DFT results

crystal; space group; system; method; remark; result; measured
TaNbO4F2; Pmma; 2 + 2 superlattice; PBEsol; -; volume 15.1 Å³ per atom; -
HfZnCd; Pma2; 2 + 2 superlattice; PBEsol; -; "density 10.96 g/cm³; mean distance to the nearest neighbour 2.741 Å; lattice constant a 5.365 Å; lattice constant b 7.528 Å; lattice constant c 5.348 Å; mean distance from Zn to its 6 nearest neighbours 2.634 Å"; -
gallium monoselenide (GaSe); -; two-dimensional crystal; HSE06; -; theoretical smallest direct gap 3.049 eV; -
Ag₃Au₃In₂; P6̄m2; -; LDA; doubtful: the average over energy may be far from the value at the Fermi level itself, and can even change the other way; density of states within about 0.4 eV of the Fermi level 0.322 states/eV per atom; -
Mn₂Fe₂CoNi; P4mm; m/n superlattice, m = 1, n = 1; PET-OMat-S (machine-learned potential); -; "shear modulus (Hill average) 61.30 GPa; Young's modulus (Hill average) 152.9 GPa; Poisson's ratio (Hill average) 0.247; longitudinal speed of sound in a polycrystal 4.764 km/s; transverse speed of sound in a polycrystal 2.761 km/s; elastic Debye temperature 402.2 K"; -
InGaSe₂; -; two-dimensional crystal, parallel bilayer, Se-on-In stacking; HSE06; -; theoretical band gap 1.77 eV; -
Fe₂Pt₄CuNi; P4/mmm; m/n superlattice, m = 1, n = 1; r2SCAN; not the ground state; "density of states within about 0.4 eV of the Fermi level 0.623 states/eV per atom; spin polarisation near the Fermi level -54.43 %; largest spin moment on one atom 3.461 μB"; -
BiSbSe₃; -; two-dimensional crystal, bilayer, 180° twist, Se on top of Sb; PBE+D3(BJ); -; theoretical smallest direct gap 0.457 eV; -
HfZrTiSnO₈; C222; m/n superlattice, m = 2, n = 2; PBE; -; theoretical band gap 3.11 eV; -
molybdenum(IV) telluride (MoTe₂); -; two-dimensional crystal, double layer, interlayer rotation 180°, Te–Te eclipsed across the interface; optB88-vdW; -; electron affinity 4.04 eV; -
Li₂MgAg; Pmmm; m/n superlattice, m = 3, n = 3; PBE; -; "density 3.355 g/cm³; mean distance to the nearest neighbour 2.832 Å; lattice constant a 3.930 Å; lattice constant b 4.278 Å; lattice constant c 12.90 Å; mean distance from Mg to its 8 nearest neighbours 2.943 Å"; -
AuInSe₂; -; two-dimensional crystal, bilayer, 180° twist, Au on top of Se; PBE+D3(BJ); -; "lattice constant a 4.326 Å; mean distance to the nearest neighbour 2.581 Å; height between the outermost atoms 10.55 Å; spacing of the two layers' centres 6.845 Å"; -
Zn3SSe2; I-4m2; -; PBEsol; -; formation energy -0.71 eV per atom; -
Pt2GeSi; Pmc21; -; PET-MAD-S 1.6 (machine-learned potential); -; formation energy -0.56 eV per atom; -
C11b tungsten silicide; -; -; PBE; -; volume 13.6 Å³ per atom; volume = 13.48 Å³/atom (diffraction)
HfZrCr₂C₂N₂; P3m1; m/n superlattice, m = 1, n = 1; r2SCAN; not the ground state; "density of states within about 0.4 eV of the Fermi level 0.483 states/eV per atom; spin polarisation near the Fermi level 47.42 %; largest spin moment on one atom 2.054 μB"; -